compound	symmetry	system	functional	remark	result	experiment
MgZnSe2 (magnesium zinc selenide)	No. 33	-	PBEsol	-	transverse speed of sound in a polycrystal 2.142 km/s; elastic Debye temperature 247.4 K	-
AgGeSeS2	C2/m	+1.5% biaxial strain in the (001) plane	v2-sregTM	-	density of states within about 0.2 eV of the Fermi level 0.618 states/eV per atom	-
TiRu3	P63/mmc	-	PBEsol	without LO-TO splitting	highest zone-center phonon frequency 252 cm⁻¹	-
Rh2O3(II)-type gallium sesquioxide	-	-	PBEsol	-	volume 9.4 Å³ per atom	Ga2O3 (C2/m): volume = 10.44 Å³/atom (273 K, diffraction)
Ru2CuAl	P4/mmm	-	LAK	-	formation energy -0.19 eV per atom	-
Pb2SeTe	R-3m	+3% biaxial strain in the (0001) plane	HISS+SOC	-	volume 32.2 Å³ per atom	-
LuAuO2 (lutetium gold oxide)	No. 166	-	N12	-	volume 15.5 Å³ per atom	-
MgCu5 intermetallic	No. 191	-	r2SCAN+rVV10	-	density of states within about 0.2 eV of the Fermi level 0.316 states/eV per atom	-
Ba2PtGa intermetallic	No. 160	-	r2SCAN+rVV10	doubtful	mean Fermi velocity 2.444 10⁵ m/s	-
Cs2NaAsBr2Cl4	No. 139	-	PBEsol	-	volume 30.2 Å³ per atom	-
Cu2CdSnSeS3	No. 8	-	PBEsol	-	formation energy -0.42 eV per atom	-
Hg3ZnS4 (mercury zinc sulfide)	No. 215	-	PBEsol	-	lowest optical phonon at the zone centre (negative if imaginary) 25.23 cm⁻¹	-
Na2LiSe3 (sodium lithium selenide)	No. 8	-	HSE06	-	calculated band gap 1.96 eV	-
Ni3Ag3O4	R-3m	-	PBEsol	doubtful	formation energy -0.14 eV per atom	-
Cs2NaRhI4Br2	C2/m	-	LDA	-	volume 34.7 Å³ per atom	-
Mg3Y3PtSi2 (magnesium yttrium platinum silicide)	No. 189	-	optB86b-vdW	-	density of states within about 0.2 eV of the Fermi level 0.407 states/eV per atom	-
Zr3PtS3Se5	No. 156	-	r2SCAN+rVV10	-	mean electron effective mass 0.63 electron masses	-
ZrPtGa intermetallic	No. 194	[11-20] axis strained uniaxially by +0.75%	HSE06	-	calculated band gap 0.00 eV	-
In3GaSe3S	No. 160	-	rVV10	-	volume 28.5 Å³ per atom	-
Y3LuGa3B	Cm	-	LAK	-	density of states within about 0.4 eV of the Fermi level 0.611 states/eV per atom	-
AlGa3P2N2	No. 139	-	PET-OMAD-S (machine-learned potential)	-	volume 13.0 Å³ per atom	-
Au4Al intermetallic	No. 65	-	HSE06	-	density of states within about 0.2 eV of the Fermi level 0.245 states/eV per atom	-
PdAu2Zn2 intermetallic	No. 166	biaxial ε_∥ = -1.5%, (0001) plane	HISS	-	volume 15.3 Å³ per atom	-
ZrNbTiN3	P6322	-	r2SCAN	-	density 6.828 g/cm³; mean distance to the nearest neighbour 2.213 Å; lattice constant a 5.264 Å; lattice constant c 5.555 Å; mean distance from the Ti site to its 6 nearest neighbours 2.187 Å	-
Sr2CaGaN3 (strontium calcium gallium nitride)	No. 123	[110]–[001] shear strain: +5.4%	r2SCAN+D4	doubtful: the gap is so narrow that the bands may be crossed or inverted	calculated smallest direct gap 0.049 eV	-
TaMoAuPt intermetallic	No. 47	-	WC	-	density of states within about 0.2 eV of the Fermi level 0.927 states/eV per atom; mean Fermi velocity 3.373 10⁵ m/s	-
LaPtP	P-6m2	-	PET-OMAD-S (machine-learned potential)	-	formation energy -1.45 eV per atom	-
MgHgZn2S4	R3m	-2.4% biaxial strain in the (0001) plane	PBEsol	without LO-TO splitting	highest zone-center phonon frequency 391 cm⁻¹	-
Ba2Te2Se3S	No. 42	-	r2SCAN	-	density 5.337 g/cm³; mean distance to the nearest neighbour 2.898 Å; lattice constant a 10.66 Å; lattice constant b 10.79 Å; lattice constant c 8.645 Å; mean distance from Se to its 2 nearest neighbours 2.784 Å	-
CaInSiH	No. 156	lattice parameters set to CaInGeH values	PBEsol	-	lowest optical phonon at the zone centre (negative if imaginary) 123.8 cm⁻¹	-
Nb2GaC MAX phase	P63/mmc	+2.4% biaxial strain in the (10-10) plane	LDA	-	density of states within about 0.2 eV of the Fermi level 0.442 states/eV per atom; energy relative to the unstrained cell 17.89 meV/atom; mean in-plane stress, positive in tension 8.462 GPa	-
CsRbTl2Hg2S4	P2	-	r2SCAN	-	mean electron effective mass 0.44 electron masses	-